Calculated properties

## wurtzite CdO (P63mc), -1% uniaxial strain along [11-20]
GGA-PBEsol results
lattice constant a: 3.638 Å
lattice constant c: 5.698 Å
density: 6.579 g/cm³
mean distance to the nearest neighbour: 2.187 Å
shortest distance from O to its first shell of neighbours: 2.187 Å
longest distance from O to its first shell of neighbours: 2.210 Å
lab value: unstrained CdO (cubic, Fm-3m): density 8150 kg/m³ (298 K)

## silver (Ag), (110)-plane biaxial strain: +1.5%, cell clamped out of plane
r²SCAN results
computed band gap: 0.00 eV
lab value: unstrained Ag (Fm-3m): band gap 0 eV (a metal, no gap)

## iron iridium silicide (FeIr₄Si₂) (R3̄m, No. 166)
TPSS results
formation energy: -0.42 eV/atom

## Hf5IrIn4 (P4/mmm)
DFT-LDA results
density of states within about 0.2 eV of the Fermi level: 0.701 states/eV per atom

## Co9B2Ge4 (I-42m), +1.5% uniaxial strain along [001]
r²SCAN results
lattice constant a: 8.632 Å
lattice constant c: 4.330 Å
density: 8.672 g/cm³
mean distance to the nearest neighbour: 2.171 Å
shortest distance from B to its first shell of neighbours: 2.116 Å
longest distance from B to its first shell of neighbours: 2.165 Å

## chromium silver phosphide (CrAg₅P) (P4/mmm, No. 123), fixed CrPd₅P cell
OFR2 results
computed band gap: 0.00 eV

## cobalt platinum zinc oxide (CoPtZnO₄) (Imma, No. 74)
PET-OMat-S (machine-learned potential) results
shear modulus (Hill average): 49.97 GPa
Young's modulus (Hill average): 133.4 GPa
Poisson's ratio (Hill average): 0.335
longitudinal speed of sound in a polycrystal: 5.048 km/s
transverse speed of sound in a polycrystal: 2.517 km/s
elastic Debye temperature: 372.2 K

## RbSmO2 (R-3m), +1.5% uniaxial strain along [0001], other dimensions held
GGA-PBEsol results
density of states within about 0.2 eV of the Fermi level: 1.622 states/eV per atom
mean Fermi velocity: 0.523 10⁵ m/s
spin polarisation near the Fermi level: 100 %
largest spin moment on one atom: 5.035 μB
energy relative to the unstrained cell: 1.357 meV/atom
uniaxial stress, positive in tension: 1.884 GPa

## Sc₄ZrNi₅ intermetallic (P4/mmm, No. 123)
MACE-MPA-0 (machine-learned potential) results
remark: without LO-TO splitting
highest zone-center phonon frequency: 230 cm-1

## CoCuAl₂ intermetallic (I4/mmm, No. 139)
r²SCAN results
lattice constant a: 4.037 Å
lattice constant c: 11.81 Å
density: 6.091 g/cm³
mean distance to the nearest neighbour: 2.464 Å
shortest distance from Al to its first shell of neighbours: 2.454 Å
longest distance from Al to its first shell of neighbours: 2.952 Å

## manganese cobalt indium nitride (Mn₂CoInN) (P4/mmm, No. 123)
HSE results
computed band gap: 0.00 eV

## silver chromium tin sulfide (Ag₂Cr₂SnS₆) (C2/m, No. 12), ordered C2/m structure with 67% unlike-atom pairs
GGA-PBEsol results
largest spin moment on one atom: 2.795 μB

## VRe₇ intermetallic (P4/mmm, No. 123)
OFR2 results
formation energy: 0.09 eV/atom

## TiRu₂Al₅ intermetallic (Cm, No. 8)
r²SCAN+rVV10 results
formation energy: -0.35 eV/atom

## NbNi₄Al intermetallic (F4̄3m, No. 216)
HSE results
density of states within about 0.2 eV of the Fermi level: 0.795 states/eV per atom
shear modulus (Hill average): 62.38 GPa
Young's modulus (Hill average): 170.3 GPa
elastic constant C11: 286.2 GPa
elastic constant C12: 172.3 GPa
elastic constant C44: 66.29 GPa

## C₁₀H₆O₆ (C2/c, No. 15), 1.5 GPa
HISS results
computed band gap: 3.39 eV